tetragonal NaZnAsO4 (I-4); PBEsol; formation energy per atom -1.56 eV per atom
tetragonal VSi2 (vanadium silicide) (I4/mmm); r2SCAN+D3(BJ); average volume per atom 12.3 Å³/atom; vs expt.: VSi2 (P6422): volume 12.82 Å³/atom (diffraction)